DFT results

Co-Pt-Ni compound CoPt7Ni6 in C2/m, #12; DFT (LDA); volume per atom: 12.6 Å^3/atom
Ga3In2N5 (gallium indium nitride) in R-3m, #166; PET-OMat-S (machine-learned potential); volume per atom: 11.1 Å^3/atom
B2 O12 Sr3 V3 in P-62m, #189; PBE+U; volume per atom: 12.3 Å^3/atom
Au8S (gold sulfide) in Immm, #71, started as Immm; DFT-PBEsol; volume per atom: 18.7 Å^3/atom
Cr1 I1 Sb1 in P-6m2, #187; rev-vdW-DF2; volume per atom: 28.7 Å^3/atom
TiNbMoSi6 (titanium niobium molybdenum silicide) in P2, #3, -1.2% biaxial strain in the (001) plane; DFT-PBEsol; volume per atom: 13.5 Å^3/atom
Al3In5O12 in P1; MACE-MPA-0 (machine-learned potential); volume per atom: 10.8 Å^3/atom
demicheleite-(I) (BiSI) in Pnma, -3% uniaxial strain along [100]; DFT (LDA); volume per atom: 28.0 Å^3/atom [measured: unstrained BiSI (Pnma): volume = 29.62 Å³/atom (diffraction)]
rhombohedral BiAlO3 in R3c, #161; vdW-DF-C09; volume per atom: 11.0 Å^3/atom
Al3 As2 N1 in I-4m2, #119; SevenNet-l3i5 (machine-learned potential) (remark: doubtful: it relaxed to a cell whose proportions differ from the given one's by over 8%); volume per atom: 18.2 Å^3/atom
α-silicon nitride in P31c, #159, -1% biaxial strain in the (10-10) plane; SevenNet-0 (machine-learned potential); volume per atom: 10.5 Å^3/atom [measured: unstrained Si3N4 (P31c): volume = 10.49 Å³/atom (diffraction)]
molybdenum phosphide in P-6m2, #187, +0.8% uniaxial strain along [0001]; DFT-PBE; volume per atom: 14.6 Å^3/atom [measured: unstrained MoP (P-6m2): volume = 14.35 Å³/atom (diffraction)]
B1 yttrium mononitride; DFT (LDA); volume per atom: 13.9 Å^3/atom [measured: volume = 14.65 Å³/atom (diffraction)]
HfZrTi2Se8 (hafnium zirconium titanium selenide) in P3m1, #156, -1% biaxial strain in the (0001) plane; rev-vdW-DF2; volume per atom: 22.8 Å^3/atom
gallium bismuthide in P6_3/mmc, #194; DFT-PBEsol; volume per atom: 25.6 Å^3/atom
cubic perovskite BZO, -0.8% uniaxial strain along [110]; SevenNet-0 (machine-learned potential); volume per atom: 15.3 Å^3/atom [measured: unstrained BaZrO3 (Pm-3m): volume = 14.73 Å³/atom (diffraction)]